DFT results

According to DFT (r2SCAN), orthorhombic CsYHgSe3 (#63) has a volume of 31.9 Å³/atom. As measured, it has a volume of 30.65 Å³/atom (153 K, diffraction).
At the r2SCAN+rVV10 level, Rb2PdI5 (C2/m) shows a volume of 41.2 Å³/atom.
According to r2SCAN+rVV10, Mn(NH3)2Cl2 (C2/m) has a volume of 11.2 Å³/atom.
According to r2SCAN+rVV10, monoclinic Mn9Se8Br2 (#3) has a volume of 25.4 Å³/atom.
At the DFT (PBE) level, rhombohedral KTaN2 (#166) shows a volume of 13.9 Å³/atom.
At the DFT (r2SCAN) level, Li3MnFe4O8 (P1) shows a volume of 11.2 Å³/atom.
At the DFT (r2SCAN) level, cubic Ca3Pt4Ga4 (#217) shows a volume of 20.7 Å³/atom.
At the r2SCAN+U level, rhombohedral AuCrO2 (#166) shows a volume of 12.1 Å³/atom.
According to DFT (r2SCAN), monoclinic ThTi2N4 (#6) has a volume of 13.1 Å³/atom.
According to DFT (PBE), monoclinic Li7Si3 (#12) has a volume of 14.9 Å³/atom.
According to DFT (r2SCAN), rhombohedral calcium magnesium oxide (#166) has a volume of 11.5 Å³/atom.
According to DFT (PBE), WCoSi (Cmcm) has a volume of 12.2 Å³/atom.